Computed values

Cd₃Mg₃SSe₅ [P3m1] / HSE03 / calculated largest Eg near the Fermi energy: 1.876 eV / calculated occupied-unoccupied gap: 1.876 eV
NbWTe₄ [P6̄m2], neutral tungsten-on-tellurium antisite defect (W_{Te}) (next to 3 W), 24-site supercell / rev-vdW-DF2 / average DOS within approximately ±0.4 eV of the Fermi level: 0.603 states/eV per atom
MoSTe [P3̄m1], sheet, 1-layer-thick film / optB86b-vdW (remark: doubtful) / valence band maximum below the vacuum level: 4.65 eV
HfSnSe2S2 [Cm] / vdW-DF-cx / orientationally averaged effective hole mass (harmonic average): 0.307 m_0
TiMo3CN [Imm2], (010) surface, 8.5 Å film / PBE / E_vac − EF: 3.68 eV
BaSrTiPbO6 [Cm] / revPBE / formation energy from the elements: -2.22 eV per atom
Rb₅H₄Cl(001) slab [I4/mmm], d_slab = 12.4 Å / PBE / surface formation energy: 0.09 J/m²
titanium disulphide [P3̄m1], sheet, 3L / PBE+D3(BJ) / energy of cleavage: 0.57 J/m²
Ag10P2S8ICl3 [Cm] / PBEsol / orientationally averaged effective hole mass (harmonic average): 1.089 m_0 / energy relative to the composition-weighted average of Ag₅PS₄I₂ and Ag₅PS₄Cl₂ in their Amm2 forms: -1.484 meV per atom
MoSi2-type Hf2Cu [I4/mmm], neutral H interstitial, under -0.8% of biaxial strain in the (001) plane, 27-atom cell, Cu-rich / r2SCAN / defect formation enthalpy ΔHf: -0.46 eV
ordered Zr₀.₂Ti₀.₈N [C2/m] / PBEsol / average DOS within approximately ±0.4 eV of the Fermi level: 0.403 states/eV per atom
IrPtSi2 [P21/m], (010) surface, 5.4 Å film / r2SCAN / E_vac − EF: 4.89 eV
FeCo₂Pt [Pmmm] / EAM (force field) / mean atomic volume: 11.8 Å^3/atom
Cs₃Rb₃Cl₃IBr₂ [Cmm2], neutral rubidium interstitial (Rbᵢ), 36-atom cell, μi = μi(pure element) / PET-OMat-S+D3(BJ) (machine-learned potential) / defect formation enthalpy ΔHf: 1.36 eV
SrCaIr₃O₈ [R3m] / BLYP / average DOS within approximately ±0.4 eV of the Fermi level: 0.471 states/eV per atom
LaYAl₂O₆ [R32], hafnium substitutional on lanthanum (Hf_{La}), sublattice concentration 1/4 / PBE (remark: doubtful: the moment doesn't fit the electron count, so bands are partly filled on this k-mesh) / net spin magnetic moment per cell: 0.851 Bohr magnetons / maximum atom-resolved spin moment: 0.307 Bohr magnetons
Co3O4 [Fd-3m], neutral H interstitial, 28-atom cell / PBEsol (remark: doubtful) / calculated occupied-unoccupied gap: 0.000 eV
TiTaRu₂ [P4/mmm] / PBE / average DOS within approximately ±0.4 eV of the Fermi level: 0.774 states/eV per atom
Li21Al2Ga12 [R-3], far pair / PBE (remark: doubtful: it includes the strain energy of another functional's geometry) / binding energy Eb of the defect pair (negative for attraction): 0.004 eV
cadmium tin diarsenide(112̄0) slab [R3̄m], d_slab = 8.0 Å / optB88-vdW / average DOS within approximately ±0.2 eV of the Fermi level: 0.452 states/eV per atom
Fe₂Co(100) slab [Fmmm], d_slab = 5.6 Å / LDA / E_vac − EF: 3.95 eV
D022 VPt₃ / MEAM (force field) / mean atomic volume: 14.5 Å^3/atom; vs measured: volume = 14.36 Å³/atom (diffraction)
ordered YSc₀.₅In₀.₅GaN₃ [Cm] / PET-OMat-S (machine-learned potential) (remark: doubtful: the cell and its end members may not have kept one structure) / energy relative to the composition-weighted average of Sc₃InGa₂N₆ and Y₃InGa₂N₆ in their Cm forms: 13.37 meV per atom
Pd2SiGe [Pmc21] / SevenNet-0 (machine-learned potential) / mean atomic volume: 15.7 Å^3/atom
ordered Ta₀.₅Nb₀.₅As₀.₅P₀.₅ [Imm2] / PBEsol (remark: doubtful: it includes the strain energy of another functional's geometry) / formation energy from the elements: -0.83 eV per atom
ZnSnSi₂O₇ [C2], antimony substitutional on silicon (Sb_{Si}), sublattice concentration 1/6 / PBEsol / maximum atom-resolved spin moment: 0.138 Bohr magnetons
HfWO5 [Pmma], neutral Hf-on-W antisite, 28-atom cell / PBEsol / average outward displacement of the defect's nearest neighbors: 0.107 Å / maximum atomic displacement in the host lattice: 0.307 Å
TiTaGe₂Si₂ [F222] / PET-OMat-S (machine-learned potential) / mean atomic volume: 15.4 Å^3/atom
In₂GaAs₂Sb(100) slab [Imm2], d_slab = 8.6 Å / r2SCAN / valence band maximum below the vacuum level: 5.08 eV
ordered Al₀.₇₅Ga₀.₂₅N, sheet / PBE / highest Gamma-point phonon wavenumber of the calculated cell: 868.3 cm⁻¹
ordered Mo₀.₂₅W₀.₇₅S₂ [Imm2], neutral sulfur-site vacancy (V_{S}) (site 4 of 4), 24-atom cell, μi = μi(pure element) / LDA (remark: doubtful: it includes the strain energy of another functional's geometry) / defect formation enthalpy ΔHf: 3.96 eV
ordered InGa₀.₅Al₀.₅O₃ [P6̄m2], neutral interstitial hydrogen (Hᵢ), 30-atom cell, μi = μi(pure element) / PBEsol (remark: doubtful) / defect formation enthalpy ΔHf: 1.41 eV